Simulation summary

Cu$_{2}$CdGeTe$_{2}$Se$_{2}$ in C2 by HSE -> mean electron effective mass 0.09 electron masses
Y$_{2}$Co$_{2}$SiGe in Imma by HSE12s -> theoretical band gap 0.00 eV
L10 VPt, +3% biaxial strain parallel to (100) by GGA-PBEsol -> volume 14.5 Å³ per atom [observed: unstrained VPt (P4/mmm): volume 14.08 Å³/atom (diffraction)]
TiS in P-6m2 by r2SCAN+D3(BJ)-ATM -> density of states within about 0.2 eV of the Fermi level 0.160 states/eV per atom, mean Fermi velocity 2.424 10⁵ m/s
ZrCu$_{4}$Ga in F-43m by GGA-PBEsol -> volume 13.5 Å³ per atom
BeZnGe$_{2}$As$_{4}$ in I-4, +0.5% [110] uniaxial strain by PBEsol+D3 -> theoretical band gap 0.53 eV
InB$_{3}$N$_{4}$ in P-43m by PET-OMat-S (machine-learned potential) -> Vickers hardness (empirical estimate) 18.05 GPa, longitudinal speed of sound in a polycrystal 8.945 km/s, transverse speed of sound in a polycrystal 4.810 km/s, elastic Debye temperature 794.0 K
Cr$_{5}$Ta in P6/mmm by PET-OMat-S (machine-learned potential) -> formation energy 0.24 eV per atom
Sr$_{4}$Ag$_{2}$N in I4/mmm by GGA-PBEsol -> volume 29.7 Å³ per atom
2H-CuAlO$_{2}$ in P6$_{3}$/mmc, -0.8% biaxial strain parallel to (10-10) by r²SCAN (remark: without LO-TO splitting) -> highest zone-center phonon frequency 874 cm⁻¹ [observed: unstrained CuAlO2 (delafossite, R-3m): highest zone-centre phonon 767 cm⁻¹ (powder, Raman spectroscopy)]
YNi$_{2}$In in P6$_{3}$/mmc by LAK -> density of states within about 0.2 eV of the Fermi level 0.689 states/eV per atom
Sc$_{3}$GaC in P6$_{3}$/mmc by HSE -> theoretical band gap 0.00 eV